Formula, Symmetry, System, Method, Remark, Result, measured
SnSi5C6, P3m1, "+2.4% (0001) biaxial strain, out-of-plane dimension fixed", HSE06@PBE, -, "computed direct gap Eg,dir 3.591 eV", -
Ti2SrBaO6, P4/mmm, -, DFT (PBEsol), -, lattice parameter a 3.941 Å; lattice parameter c 7.878 Å; ρ 5.653 g/cm3; mean NN distance 2.122 Å, -
ScYSi2O7, C2/c, "C2-ordered, unlike-pair fraction 33%", DFT (PBE), -, volume per atom 12.6 Å3/atom, -
WTiSi4, Amm2, (001)-plane biaxial strain: +0.8%, DFT (PBE), -, lattice parameter a 3.925 Å; cell length b 3.408 Å; lattice parameter c 12.83 Å; ρ 6.656 g/cm3; mean NN distance 2.581 Å; distance from titanium to the closest atom in its first coordination shell 2.652 Å, -
ordered CdS0.8Se0.2, Imm2, "uniaxial strain ∥ [001]: +2.4%, transverse dimensions constant", DFT (PBEsol), -, mh* (harmonic average over directions) 0.255 mₑ; strain energy 2.664 meV atom⁻¹; uniaxial tensile stress (negative in compression) 1.686 GPa, -
MoWNb, P3m1, at p = 2 GPa, r2SCAN meta-GGA, -, lattice parameter a 4.514 Å; lattice parameter c 2.770 Å; ρ 12.66 g/cm3; mean NN distance 2.757 Å; distance from molybdenum to the closest atom in its first coordination shell 2.755 Å; maximum distance from Mo to its first-shell neighbors 2.770 Å, -
Na3As-type Rb3As, P63/mmc, "+2% biaxial strain in the (0001) plane, other dimensions held", MACE-MPA-0 (machine-learned potential), -, lowest ω_opt(Γ) (< 0 if imaginary) 34.00 1/cm, -
MnBaSb2, I4/mmm, at p = 4 GPa, r2SCAN meta-GGA, -, volume per atom 28.5 Å3/atom, MnBaSb2 (I4/mmm) at ambient pressure: volume = 31.22 Å³/atom (diffraction)
Al2YN3, C2/c, -, mBJ, -, mh* (harmonic average over directions) 0.655 mₑ, -
L21 AlFe2Mn, -, -, DFT (PBEsol), not the ground state; doubtful, density of states within about 0.2 eV of the Fermi energy 0.450 states/eV per atom; spin polarization near the Fermi level 82.87 %, -
K3Cl2Br, P-3m1, -, DFT (PBE), -, lattice parameter a 5.451 Å; lattice parameter c 6.895 Å; ρ 2.509 g/cm3; mean NN distance 3.320 Å; distance from bromine to the closest atom in its first coordination shell 3.386 Å; maximum distance from Br to its first-shell neighbors 3.447 Å, -
ReMo2WS8, P3m1, (0001)-plane biaxial strain: +2%, PBE+D3(BJ), -, strain component in the direction normal to (0001) -0.854 %, -
GaN, -, -, SevenNet-0 (machine-learned potential), without LO-TO splitting, maximum zone-center phonon frequency (no LO-TO splitting) 633 1/cm, "highest zone-centre phonon = 692 cm⁻¹ (300 K, inelastic x-ray scattering)"
ScKSTe, R3m, +1.5% strain applied along the [11-20] axis, DFT (PBE), -, lattice parameter a 4.058 Å; lattice parameter c 23.36 Å; ρ 3.611 g/cm3; mean NN distance 2.863 Å; distance from sulfur to the closest atom in its first coordination shell 2.658 Å; maximum distance from S to its first-shell neighbors 2.688 Å, -
ScAl5N6, C2/m, +2% uniaxial strain along [010], mBJ, -, mh* (harmonic average over directions) 0.624 mₑ, -
SnAl2CaO6, R32, -, vdW-DF-cx, -, effective mass of electrons 0.31 mₑ, -
ZrGeSi2O8, P3, at p = 2 GPa, DFT (PBE), -, volume per atom 18.0 Å3/atom, -
Cd4Zn2SSe5, P3m1, -1% biaxial strain in the (0001) plane, DFT (PBEsol), -, "computed direct gap Eg,dir 0.567 eV", -
monoclinic ZrO2, P21/c, -, r2SCAN meta-GGA, -, computed band gap Eg 4.16 eV, band gap = 5.5 eV
FeNi4Co3, P2/m, -, SevenNet-0 (machine-learned potential), -, volume per atom 10.9 Å3/atom, -
hexagonal Ni2Si, -, at p = 10 GPa, LAK, -, density of states within about 0.2 eV of the Fermi energy 0.527 states/eV per atom, -
CsCl-type LiBr, -, -, DFT (PBEsol), -, ρ 3.471 g/cm3; mean NN distance 2.999 Å; lattice parameter a 3.463 Å; shortest Li–X distance (X any atom) 2.999 Å, LiBr (Fm-3m): density = 3.5 g/cm³ (293 K)
Mn5Zr5Si6, P31m, -, MACE-MPA-0 (machine-learned potential), -, shear modulus (VRH average) 55.70 GPa; aggregate Young's modulus Y (VRH) 141.2 GPa; second-order elastic constant C11 175.8 GPa; second-order elastic constant C12 58.43 GPa; second-order elastic constant C13 70.57 GPa; second-order elastic constant C33 159.1 GPa, -
wurtzite Si0.5Ge0.5, -, -, optB88-vdW, without LO-TO splitting, maximum zone-center phonon frequency (no LO-TO splitting) 396 1/cm, "Si0.5Ge0.5 (diamond-type random alloy, Fd-3m): highest zone-centre phonon = 490 cm⁻¹ (film, 300 K, Raman scattering)"
VZr5C4, P-3m1, in the unit cell of Ti5VC4, LAK, -, density of states within about 0.2 eV of the Fermi energy 0.264 states/eV per atom, -
w-BN, P63mc, (0001)-plane biaxial strain: +2%, GW (G0W0@PBE), -, computed band gap Eg 6.89 eV, "unstrained BN (phase not stated): band gap = 6.4 eV (300 K, indirect)"
ZnMn2S3, C2/m, C2/m-type ordering, PET-OMat-S (machine-learned potential), not the ground state, shear sound speed (polycrystalline) 2.918 km/s; elastic Debye temperature θD 374.0 K, -
Al4ZnMgO8, Cm, (001)-plane biaxial strain: -0.75%, rigid-ion Morse (force field), -, "strain energy 0.640 meV atom⁻¹; average in-plane normal stress (+ tensile, − compressive) -1.442 GPa", -
SnPbO2S, P4/mmm, -, LAK, doubtful, density of states within about 0.2 eV of the Fermi energy 0.021 states/eV per atom, -
WMgSr2O6, I4/m, "+2% (001) biaxial strain, out-of-plane dimension fixed", DFT (PBE), -, mean NN distance 2.100 Å; distance from tungsten to the closest atom in its first coordination shell 1.938 Å; maximum distance from W to its first-shell neighbors 1.949 Å, -
SnCoCu2S4, C2, in the unit cell of Cu2CoSnSe4, DFT (PBE), -, net magnetic moment μ 0.00 μ_B/atom, -
CsCl-type RuSc, -, -, DFT (PBE), -, density of states within about 0.2 eV of the Fermi energy 0.914 states/eV per atom; ⟨vF⟩ 5.245 10⁵ m/s; shear modulus (VRH average) 53.64 GPa; aggregate Young's modulus Y (VRH) 143.2 GPa; second-order elastic constant C11 240.4 GPa; second-order elastic constant C12 96.42 GPa, Young's modulus = 155 GPa (B2)